Simulation summary

At the r²SCAN level, zircon-type ZrSiO₄ shows a high-frequency dielectric constant ε∞ (r2SCAN) of 3.87. In experiments on it, the electronic permittivity is 3.84 (zircon, at optical frequencies, approximate).
According to r²SCAN, AuDyS₂ (R3̄m) has a high-frequency dielectric constant ε∞ (r2SCAN) of 5.61.
According to r²SCAN, Ga4BN5 (P-4m2) has a high-frequency dielectric constant ε∞ (r2SCAN) of 4.83.
According to r²SCAN, yavapaiite-type BaHfP₂O₈ has a high-frequency dielectric constant ε∞ (r2SCAN) of 2.83.
According to r²SCAN, ZrCa₂O₄ (Pbam) has a high-frequency dielectric constant ε∞ (r2SCAN) of 3.83.
According to r²SCAN, Be₂CO₄ (R3̄) has a high-frequency dielectric constant ε∞ (r2SCAN) of 2.86.
At the r²SCAN level, WLa₂O₆ (Ccce) shows a high-frequency dielectric constant ε∞ (r2SCAN) of 4.07.
According to r²SCAN, SiI2 (Pnma) has a high-frequency dielectric constant ε∞ (r2SCAN) of 4.68.
According to r²SCAN, Tm₃DyO₆ (Ibca) has a high-frequency dielectric constant ε∞ (r2SCAN) of 3.74.
At the r²SCAN level, ZrO2 (Pca21) shows a high-frequency dielectric constant ε∞ (r2SCAN) of 5.04. Experimentally, ZrO2 (phase not stated) has an electronic permittivity of 4.8 (refractive index squared).
According to r²SCAN, Be2B2PN5 (C2) has a high-frequency dielectric constant ε∞ (r2SCAN) of 4.51.
At the r²SCAN level, BiB3O6 (C2) shows a high-frequency dielectric constant ε∞ (r2SCAN) of 3.45. Measurements on BiB3O6 (C2) find an electronic permittivity of 2.9 (monoclinic, single crystal, along b, 300 K, polarized IR reflectivity).
At the r²SCAN level, ZnHg₂MgSe₄ (I4̄) shows a high-frequency dielectric constant ε∞ (r2SCAN) of 7.51.
At the r²SCAN level, GaZn₃AgS₅ (P1) shows a high-frequency dielectric constant ε∞ (r2SCAN) of 5.70.
According to r²SCAN, Zr4O6(OH)4·H2O (C2/c) has a high-frequency dielectric constant ε∞ (r2SCAN) of 3.85.
At the r²SCAN level, Hf₂GeSiO₈ (I4̄m2) shows a high-frequency dielectric constant ε∞ (r2SCAN) of 3.84.